Calculated properties

Calculations on Mg3AlN3 in R3m, rhombohedral with DFT-r2SCAN yield a net magnetic moment μ of 0.00 Bohr magnetons per atom.
With GW (G0W0 from r2SCAN), we obtain for caesium cadmium nitrite in R3, rhombohedral a calculated E_gap of 5.67 eV.
Calculations on NaMg4(AsO4)3 in I-42d (temperature: 300) with DFT-r2SCAN yield a lattice thermal conductivity along the most conductive direction at room temperature (BTE, r2SCAN) of 6.55 W/(m K), an isotopically pure average lattice thermal conductivity at room temperature (r2SCAN, BTE) of 5.90 W/(m K), a four-phonon contribution to the total scattering rate of heat-carrying phonons at room temperature (BTE, r2SCAN) of 5 % and a phonon MFP at 50% of cumulative κ_L at room temperature from the Boltzmann transport equation with r2SCAN of 49.0 nm.
With the Bethe-Salpeter equation (on r2SCAN's bands), we obtain for ordered K0.5Na0.5AlH4 in R-3m, rhombohedral a Bethe-Salpeter binding energy E_b of the first singlet exciton of 1.328 eV, an energy of the first bright exciton relative to the lowest singlet exciton of 0.000 meV, an E(first non-dark singlet) − E(S_1) of 0.000 meV, a total oscillator strength density of the lowest-lying bright exciton of 6.85 per nm³, a f_osc (first bright exciton, optimal polarization) of 10.3 per nm³ and an exciton singlet–triplet splitting of 448.0 meV.
Calculations on Rb3Cu3Sb2 in R-3m, rhombohedral (ISPIN = 1) with DFT-HSE06 yield a cell volume per atom of 32.2 Å³ per atom.
With DFT-r2SCAN, we obtain for Rb3YP2 in Ibam, orthorhombic a cell volume per atom of 37.8 Å³ per atom.
With DFT-r2SCAN, we obtain for Ni2TiSn in Fm-3m a density ρ of 8.45 g cm⁻³, a formation energy ΔE_cp relative to the most competing phases of 55 meV per atom, a cohesion energy of 4.74 eV per atom and an electronic DOS g(E_F) of 0.58 per eV per atom. Experiment gives Ni2TiSn (Fm-3m) a density of 8.35 g/cm³ (AlCu2Mn type, powder, X-ray density).
Calculations on ordered Rb0.5Na0.5MgF3 in R3, rhombohedral with DFT-r2SCAN (remark: without LO-TO splitting) yield a highest-frequency Γ mode without LO–TO splitting of 496 cm⁻¹.
With r2SCAN+rVV10, we obtain for Ba3Ge2N2 in P21/m, monoclinic a signed spin polarisation of the current (majority +, minority −) of 0.0 %, a Fermi velocity of 4.40 10⁵ m/s, a smallest principal plasma frequency of 0.39 eV, a bulk resistivity times mean free path, ρ_0λ of 56.1 10⁻¹⁶ Ω m², a resistivity times electron mean free path along the axis where the product is smallest of 19.7 10⁻¹⁶ Ω m² and a largest principal plasma frequency of 3.32 eV.
Calculations on Rb2Hf2O5 in C2/m, monoclinic with DFT-r2SCAN yield a calculated E_gap of 4.24 eV.
With DFT-r2SCAN, we obtain for Cs2KScF6 in Fm-3m, cubic a cell volume per atom of 19.3 Å³ per atom.
Calculations on La2MoO6 in I41/acd, tetragonal with DFT-HSE06 yield a calculated E_g^dir of 4.14 eV. When it is measured, the optical gap is 3.65 eV (at an unstated temperature, by reflection spectroscopy, on a powder).